Simulation summary

orthorhombic LaAsTe in Pnma, No. 62 by the study of doping limits (r²SCAN+rVV10, against HSE06's band edges) → CBM energy minus n-type Fermi-level pinning energy -0.70 eV, Fermi-level limit for hole doping, measured upward from the top of the valence band -0.46 eV, min(n-type doping limit below CBM, p-type doping limit above VBM) -0.70 eV
cubic Mg2PtGa intermetallic in F-43m, No. 216, (210) face by r²SCAN (remark: perhaps lowered by a distortion) → surface energy 0.67 J/m²
tetragonal TiNbN2 (titanium niobium nitride) in P4/mmm, No. 123, (110) face by r²SCAN → work function φ 2.91 eV
orthorhombic LaLuVO5 (lanthanum lutetium vanadium oxide) in Pnma, No. 62 by HSE → magnetic moment per atom 0.00 μB per atom
orthorhombic Pt2BiSb (platinum bismuth antimonide) in Pmmn, No. 59 by r²SCAN+rVV10 → E_form -0.35 eV atom⁻¹
Sr2AlCrO5 in Ima2 by r²SCAN → E_form -3.01 eV atom⁻¹
cubic Sc6Nb21C26 (scandium niobium carbide) in Fm-3m, No. 225 by r²SCAN → volume 11.6 Å³/atom
orthorhombic Li3Mg2NbO6 (lithium magnesium niobium oxide) in Fddd, No. 70 by r²SCAN → compression modulus 126 GPa
monoclinic Ni8CrGe7Te8O48 in C2, No. 5 by r²SCAN+U → shear modulus 80 GPa, Young's modulus 205 GPa
trigonal LiVSiS3 in P-31m, No. 162, point defect Va_V (q = 0) by r²SCAN+rVV10 → M_tot(with vacancy) − M_tot(pristine) 1.6 μ_B
monoclinic FeO (iron oxide) in C2/c, No. 15 by HSE → volume 10.2 Å³/atom [expt.: FeO (R-3m): volume = 10.04 Å³/atom (12 K, diffraction)]
tetragonal LiMg2Ni3Al2 intermetallic in P4/mmm, No. 123 by r²SCAN → shear modulus 41 GPa, Young's modulus 101 GPa
ScIn(NH2)S2Cl in P21/m by HSE06+D3 → calculated minimum direct energy gap 2.57 eV, calculated fundamental gap including spin–orbit effects 2.55 eV, crystallographic density D_x 3.52 g cm⁻³, decomposition energy ΔE_d (compound minus competing phases) 89 meV atom⁻¹
cubic Lu3YO6 (lutetium yttrium oxide) in Ia-3, No. 206, carriers: electrons by HSE → minimum vertical separation between the two lowest conduction bands near the CBM (HSE06, up to 5 eV) 0.83 eV
TiW3 in Fm-3m, (210) surface by r²SCAN → surface energy 3.37 J/m²
tetragonal Ta11Ru6Hg2 intermetallic in P4/nmm, No. 129, (001) face by GGA-PBEsol → work function φ 4.47 eV
Pt5Al2Ge in Pbam by r²SCAN → volume 14.8 Å³/atom
tetragonal LaVO4 by HSE → calculated energy gap 4.58 eV [expt.: LaVO4 (monoclinic monazite, P21/c): band gap = 3.5 eV (powder)]
monoclinic VP2O6 in C2/c, No. 15, point defect Va_V (q = 0), μ_V at the V-rich limit by r²SCAN+U → E_form 3.12 eV
monoclinic Ba12Zn11PdZr2S28 in Cm, No. 8 by HSEsol → volume 24.1 Å³/atom
cubic KMgBO3 in P213, No. 198 by r²SCAN → magnetic moment per atom 0.00 μB per atom
TmCu3I6 in P-31m, interstitial H by the study of a defect (r²SCAN+rVV10, against HSE06's band edges) → E_form (mid-gap Fermi level, growth conditions favoring the defect) 1.46 eV
orthorhombic Li2ScO2F in Pmmn, No. 59, point defect v_O by the study of a defect (r²SCAN, against HSE06's band edges) → formation energy of V_O at midgap in the O-poor limit -0.60 eV
triclinic LiZn6Mo16TcO56 in P1, No. 1 by r²SCAN → E_form -1.95 eV atom⁻¹